Au4In (Imma) by r2SCAN => density 16.14 g/cm³, mean distance to the nearest neighbour 2.833 Å, mean distance from the Au site to its first shell of neighbours 2.992 Å
Co1 Fe3 Ni1 Pd1 (P3m1, #156) by MS-PBEl => density of states within about 0.2 eV of the Fermi level 0.663 states/eV per atom, spin polarisation near the Fermi level -61.41 %, largest spin moment on one atom 2.790 μB
B4 N3 Sb1 (Amm2, #38), in the unit cell of B4N3As by r2SCAN => computed band gap 0.00 eV
Hf1 In2 Mg1 O6 (R-3, #148), uniaxially strained by -1% along [1-100] by HSE06 => mean transverse strain 0.293 %
Ge2 S3 Sn2 Te1 (Cm, #8) by PET-MAD-S 1.6 (machine-learned potential) (remark: doubtful: it relaxed to a cell whose proportions differ from the given one's by over 8%) => volume 25.9 Å³ per atom
Ir1 Rh1 Ta6 (Pm-3, #200) by r2SCAN => density 16.89 g/cm³, mean distance to the nearest neighbour 2.643 Å, lattice constant a 5.139 Å, mean distance from the Ta site to its 14 nearest neighbours 2.986 Å
Al1 Cs2 H5 (P4/mmm, #123) by SevenNet-l3i5 (machine-learned potential) => shear modulus (Hill average) 12.47 GPa, Young's modulus (Hill average) 29.98 GPa, elastic constant C11 30.38 GPa, elastic constant C12 2.88 GPa, elastic constant C13 9.75 GPa, elastic constant C33 55.41 GPa
C6H4Br2S (P21/c, #14) by r2SCAN+D3(BJ) => volume 14.2 Å³ per atom; vs measured: volume = 14.62 Å³/atom (173 K, diffraction)
F2 H2 O1 V2 (C2/c, #15), applied [010]–[001] shear of +3.6% by r2SCAN => magnetic moment 0.57 μB per atom
Fe2 Ta4 Ti1 V1 (P4/mmm, #123) by rMS-RPBEl (remark: doubtful: a missing or small moment may come from starting with too little spin, or none) => density of states within about 0.2 eV of the Fermi level 0.633 states/eV per atom
Mg2 Pd9 Sc1 (R-3m, #166) by MACE-MPA-0 (machine-learned potential) => formation energy -0.37 eV per atom
cesium hexafluoroiridate(IV) (Cs2IrF6) (P-3m1, #164) by SevenNet-l3i5 (machine-learned potential) => bulk modulus 17 GPa
Cu2HgPbSe2Te2 (C2), -3% uniaxial strain along [001], other dimensions held by r2SCAN => mean distance to the nearest neighbour 2.509 Å, shortest distance from Te to its first shell of neighbours 2.558 Å, longest distance from Te to its first shell of neighbours 2.892 Å
Ba1 O1 Se2 Si1 (P212121, #19) by SevenNet-0 (machine-learned potential) => lowest optical phonon at the zone centre (negative if imaginary) 27.70 cm⁻¹
zinc selenide (ZnSe) (P63mc, #186), in the unit cell of ZnS by PBEsol => hole mass (harmonic mean over directions) 0.276 m_e; vs measured: unstrained ZnSe (phase not stated): hole mass = 0.6 m_e (300 K, zincblende and wurtzite not distinguished)
Ir2 Pd3 Ru1 Si3 (Imm2, #44) by PET-OMat-S (machine-learned potential) => highest zone-centre vibration of the computed cell 399.8 cm⁻¹, energy relative to the Amm2 order 2.599 meV/atom